First-principles data

Be2Zn2Te3Se in Pm
functional: DFT-HSE06
calculated band gap: 2.41 eV

Al3P2Sb in #119, +2% biaxial strain in (001), no Poisson relaxation
functional: DFT-HSE06
calculated band gap: 1.77 eV

CaNiGa2 in Cmcm, on the lattice of CaZnGa2
functional: DFT-PBEsol
calculated band gap: 0.00 eV

ordered In0.5Ga0.5Se in #156, shear strain of +1.5% between the [11-20] and [0001] directions
functional: RS-DDH
calculated band gap: 1.41 eV

ordered HfSn0.5Ge0.5O4 in #21
functional: RS-DDH
calculated band gap: 5.60 eV

LaRhGe in #187, same cell size and shape as LaNiGe
functional: HISS+SOC
calculated band gap: 0.00 eV

Mg2PbGeP4 in #82
functional: DFT-HSE06
calculated band gap: 1.65 eV

ordered FeSi0.25Ge0.75 in #229
functional: DFT-HSE06
calculated band gap: 0.00 eV

wurtzite zinc oxide
functional: HISS
calculated band gap: 3.48 eV
measured: band gap = 3.35 eV (hexagonal)

PbGe2S6 in #43
functional: GW (G0W0 from PBEsol)
remark: doubtful: the result may owe much to the strain of another method's geometry
calculated band gap: 1.26 eV

ScAlN2 in R3m, -2% biaxial strain in the (11-20) plane
functional: AM05
calculated band gap: 2.87 eV

Ag2CuAsTe4 in #82, +2% biaxial strain parallel to (110)
functional: HISS
remark: doubtful
calculated band gap: 0.53 eV

cubic gallium nitride
functional: DFT-PBEsol
calculated band gap: 1.70 eV
measured: band gap = 3.3 eV (cubic)

Hf2FePd9 in #164
functional: HISS
remark: not the ground state
calculated band gap: 0.00 eV

CaZrRhAl in #216
functional: DFT-HSE06
calculated band gap: 1.56 eV

RbTlCu2I4 in #23
functional: evGW0@r2SCAN
calculated band gap: 4.15 eV

Nb6RhNi in #200
functional: DFT-HSE06
calculated band gap: 0.00 eV

ordered ScTe0.5Se0.5 in #187, +3% [0001] uniaxial strain
functional: DFT-r2SCAN
calculated band gap: 0.00 eV

ordered HgCuAs0.75P0.25 in #107
functional: HISS
calculated band gap: 0.00 eV

La2PtPdP2 in #187, +1% biaxial strain parallel to (0001)
functional: DFT-PBEsol
calculated band gap: 0.00 eV

Ga7PAs5Sb in #160
functional: r2SCANh+SOC
calculated band gap: 0.36 eV

KCuCl2 in #166, +2% biaxial strain parallel to (0001)
functional: rSCAN
calculated band gap: 3.42 eV

GaAl2N3 in #119, +1.6% [100] uniaxial strain
functional: B3LYP
calculated band gap: 4.99 eV
measured: GaAl2N3 (alloy, P63mc): band gap = 4.87 eV (film, optical transmittance and reflectance)

Mg5SeTe4 in I-4m2, -3% biaxial strain in the (001) plane
functional: HSEsol
calculated band gap: 2.88 eV